LDA predicts that a neutral vacancy on the boron sublattice (VB) in monoclinic AlBGaN3 [#9] (36-site supercell) (remark: doubtful: the cell, or its vacuum, may be too small for this result) has a computed maximum bandgap in the neighbourhood of the Fermi energy of 1.745 eV and a computed HOMO-LUMO energy gap ΔEHL of 0.074 eV.
r²SCAN+rVV10+SOC gives rhombohedral Ba3Pt3Sr [#148] an average DOS within approximately ±0.4 eV of the Fermi level of 0.502 states/eV per atom.
rev-vdW-DF2 gives the (11-20) surface of Ba2PtGa [R3m] (6.7 Å film) a workfunction of 2.65 eV.
HISS gives a silver substitutional on tin (AgSn) in hexagonal SnTi3 (8.33% Ag doping) (remark: doubtful: the average over energy may be far from the value at the Fermi level itself, and can even change the other way) an average DOS within approximately ±0.4 eV of the Fermi level of 0.679 states/eV per atom.
PBEsol predicts that Ti2Ni2Al [P4/mbm] has a formation enthalpy of -0.53 eV atom⁻¹.
PBEsol gives Ti substituting for Al in beta1-Cu3Al [Fm-3m] (1 in 8) an average DOS within approximately ±0.4 eV of the Fermi level of 0.384 states/eV per atom.
r²SCAN predicts that Pb6S5Te [P-3m1] has a lattice parameter a of 4.293 Å and a unit-cell edge length c of 21.00 Å.
LDA gives rhombohedral AlInTe3 [#160] a computed VBM–CBM gap of 0.00 eV.
mBEEF predicts that hexagonal Al2CaPd4Y [#187] has an average DOS within approximately ±0.2 eV of the Fermi level of 0.507 states/eV per atom.
HSE06 predicts that a sulfur substitutional on oxygen (SO) in delafossite copper(I) gallium oxide (5.56% S doping) has a computed maximum bandgap in the neighbourhood of the Fermi energy of 2.384 eV and a computed HOMO-LUMO energy gap ΔEHL of 2.384 eV. In experiments on undoped CuGaO2 (R-3m), the band gap is 2.55 eV (powder, optical absorption).
r²SCAN gives a neutral Ag interstitial in Ag11CuSn3Sb [Pmm2] (32-atom cell, from the pure elements) a defect formation energy of 1.38 eV.
r²SCAN predicts that orthorhombic As8InPbSi2Zn4 [#38] has a formation enthalpy of -0.22 eV atom⁻¹.
LAK predicts that orthorhombic Bi2O5Sn [#36] (remark: doubtful: it includes the strain energy of another functional's geometry) has a formation enthalpy of -1.54 eV atom⁻¹.
r²SCAN predicts that a hafnium substitutional on scandium (HfSc) (14-fold site) in rhombohedral Pd2PtSc4Zn [#166] (1 out of 16) has a substitution energy E_sub of 0.60 eV.
r²SCAN predicts that a tin substitutional on gallium (SnGa) in trigonal GaGeO3 [#162] (25% Sn doping) has a lattice parameter a of 5.072 Å, a unit-cell edge length c of 6.071 Å, a mean distance between the dopant and its 6 nearest neighbours of 2.077 Å and a lattice volume change on a per-atom basis of 8.118 %.
r²SCAN predicts that MgScNb2N4 [P2/m] has an average DOS within approximately ±0.4 eV of the Fermi level of 0.342 states/eV per atom.